Benchmark for Th2S3 (Pnma)

Volume: calculated: BEEF-vdW 23.64 Å³/atom; MS2 22.92 Å³/atom; PBEsol 22.4 Å³/atom; OFR2 22.78 Å³/atom; MACE-MPA-0 (a learned potential that was trained on PBE), at its own relaxed structure and not DFT's 23.23 Å³/atom; PBE 23.33 Å³/atom; LDA 22.03 Å³/atom; r2SCAN 23.48 Å³/atom; r²SCAN+D4 23.24 Å³/atom; HSEsol 22.58 Å³/atom; PBE0 23.22 Å³/atom; LAK 24.51 Å³/atom; HSE06 23.13 Å³/atom; B3LYP 24.51 Å³/atom | expt.: 23.61 Å³/atom (diffraction)
Density: calculated: r2SCAN 7.92 g/cm³; r²SCAN+rVV10 8.02 g/cm³; PBE 7.98 g/cm³ | expt.: 7.88 g/cm³ (theoretical density)
Formation energy: calculated: HSEsol -2.222 eV/atom; LDA -2.091 eV/atom; RPBE -1.868 eV/atom; LAK -2.228 eV/atom; BEEF-vdW, with its ensemble's spread -1.99 eV/atom; r²SCAN+rVV10 -2.254 eV/atom; PBE -1.971 eV/atom; PBE0 -2.2 eV/atom; r²SCANh -2.278 eV/atom; BLYP -1.997 eV/atom; r2SCAN -2.229 eV/atom; MS2 -2.042 eV/atom; HSE06 -2.169 eV/atom; PBEsol -2.037 eV/atom | expt.: -262 kcal/mol, or -2.272 eV/atom (formation enthalpy, 298 K)